4H-silicon carbide, -2.4% [0001] uniaxial strain
functional: revPBE
calculated band-gap energy: 2.11 eV
experiment: unstrained SiC (4H, P63mc): band gap 3.2 eV (300 K)

Pd₄Se (No. 114), +1.5% [001] uniaxial strain
functional: DFT-PBE
calculated band-gap energy: 0.00 eV
experiment: unstrained Pd4Se (P-421c): band gap 0 eV (a metal, no gap)

Al₄PAs₂Sb (No. 38)
functional: DFT-HSE06
calculated band-gap energy: 1.43 eV

TiSiC₂ (No. 160), in the ZrSiC₂ lattice
functional: r2SCAN0
calculated band-gap energy: 2.64 eV

RbAlPBr (No. 9), +0.5% (100) biaxial strain
functional: DFT-PBEsol
calculated band-gap energy: 1.94 eV

In₄GaP₂As₃ (No. 44), (100) plane strained biaxially by +3%, remaining dimensions unchanged
functional: DFT-HSE06
remark: doubtful: the step to a band edge, which was taken from another method's bands, may not hold here
calculated band-gap energy: 0.00 eV

ScPb2SbO6 (Fm-3m), +1.5% biaxial strain in the (001) plane
functional: DFT-PBEsol
calculated band-gap energy: 2.47 eV

zinc telluride, -1.2% (001) biaxial strain
functional: GW (G₀W₀@PBEsol)
calculated band-gap energy: 1.93 eV
experiment: unstrained ZnTe (zinc blende, F-43m): band gap 2.25 eV

CdZnSe2 (P3m1), on the lattice of CdZnS2
functional: HSE06@PBE
calculated band-gap energy: 1.89 eV
experiment: unstrained CdZnSe2 (alloy, F-43m): band gap 2.1 eV (experimental value quoted from Adachi's 2009 compilation)

Cd₂SbI, free-standing 2D crystal
functional: PBE+D3(BJ)
remark: doubtful: the gap is so narrow that the bands may be crossed or inverted
calculated band-gap energy: 0.10 eV

Ni₂AlAs (No. 31), +0.8% (001) biaxial strain
functional: DFT-r2SCAN
calculated band-gap energy: 0.00 eV

GaBBi₂ (No. 156)
functional: r2SCAN+rVV10
calculated band-gap energy: 0.00 eV

In₂NP (No. 160)
functional: DFT-PBE
calculated band-gap energy: 0.00 eV

In8P3As5 (Amm2), Amm2 order with 54% unlike pairs
functional: DFT-HSE06
calculated band-gap energy: 0.72 eV

Ca₂MgF₆ (No. 164)
functional: TPSS
calculated band-gap energy: 6.92 eV

Zn₂HfPbO₆ (No. 146)
functional: PBE0@PBE
calculated band-gap energy: 4.01 eV